At the r²SCAN level, La2GeSi2 [C2/m] shows an atomic volume of 24.2 A^3/atom.
At the r²SCAN level, InZn4La5 [P4/mmm] shows an atomic volume of 27.3 A^3/atom.
According to r²SCAN+rVV10, PdLa5Se8 [I-4] has an atomic volume of 26.0 A^3/atom.
In the lab, LaAs (Fm-3m) shows a volume of 29.09 Å³/atom (diffraction). According to r²SCAN+rVV10, CsCl-type lanthanum monoarsenide has an atomic volume of 25.9 A^3/atom.
At the r²SCAN level, Ir8Fe3 [C2/m] shows an atomic volume of 13.7 A^3/atom.
At the r²SCAN level, Li2Cr2O7·2H2O [C2/c] shows an atomic volume of 10.6 A^3/atom.
At the r²SCAN+rVV10 level, Ca6Au2NS [P21/c] shows an atomic volume of 24.8 A^3/atom.
At the r²SCAN level, Sc13Zr3 [Amm2] shows an atomic volume of 24.6 A^3/atom.
At the r²SCAN level, Al8Pt3Sc3 [C2/m] shows an atomic volume of 16.9 A^3/atom.
At the r²SCAN level, Zr5YN4 [C2/m] shows an atomic volume of 15.1 A^3/atom.
At the r²SCAN level, InCuNiHf [P-3m1] shows an atomic volume of 16.1 A^3/atom.
At the r²SCAN level, Zr7As2P2 [Imm2] shows an atomic volume of 19.5 A^3/atom.
According to r²SCAN+U, CsCrP2O8 [C2/m] has an atomic volume of 15.1 A^3/atom.
At the r²SCAN+U+rVV10 level, WBr2Cl2 [C2/m] shows an atomic volume of 26.9 A^3/atom.
According to r²SCAN+rVV10, Bi2Sr [Cmcm] has an atomic volume of 33.3 A^3/atom.
At the r²SCAN+U level, PdMnSr2O6 [R-3] shows an atomic volume of 11.7 A^3/atom.
At the r²SCAN level, ZnPbP14 [Pnma] shows an atomic volume of 21.4 A^3/atom.
At the r²SCAN level, La2Fe2Al [P4/mbm] shows an atomic volume of 22.4 A^3/atom.
At the r²SCAN level, Ga6MgY [P4/mmm] shows an atomic volume of 18.4 A^3/atom.
According to r²SCAN+U, K3Mn2O8 [C2/m] has an atomic volume of 15.4 A^3/atom.
At the r²SCAN level, RhGaS3 [Pnma] shows an atomic volume of 20.9 A^3/atom.
At the r²SCAN level, MnFe2Rh [I-4m2] shows an atomic volume of 12.9 A^3/atom.
According to r²SCAN, V2S3 [C2/c] has an atomic volume of 17.2 A^3/atom.
Experiment gives H2Te2O3F4 (Fdd2) a volume of 13.14 Å³/atom (diffraction). According to r²SCAN+rVV10, H2Te2O3F4 [Fdd2] has an atomic volume of 12.7 A^3/atom.
Experimentally, NiCrAs (P-62m) has a volume of 13.09 Å³/atom (diffraction). At the r²SCAN level, NiCrAs [Pnma] shows an atomic volume of 13.4 A^3/atom.
At the r²SCAN+rVV10 level, LaFrS2 [R-3m] shows an atomic volume of 33.1 A^3/atom.
According to r²SCAN, Ag12La [I4/mmm] has an atomic volume of 19.2 A^3/atom.
At the r²SCAN level, YLa2Ca [R-3m] shows an atomic volume of 38.0 A^3/atom.
At the r²SCAN+U level, PdNi2F6 [P4_2/mnm] shows an atomic volume of 12.1 A^3/atom.
At the r²SCAN+rVV10 level, OsRb2CsBr8 [P-1] shows an atomic volume of 34.5 A^3/atom.
At the r²SCAN level, Y4ON3 [Pm-3m] shows an atomic volume of 14.4 A^3/atom.
According to r²SCAN, Cu3TlS2 [C2/m] has an atomic volume of 18.0 A^3/atom.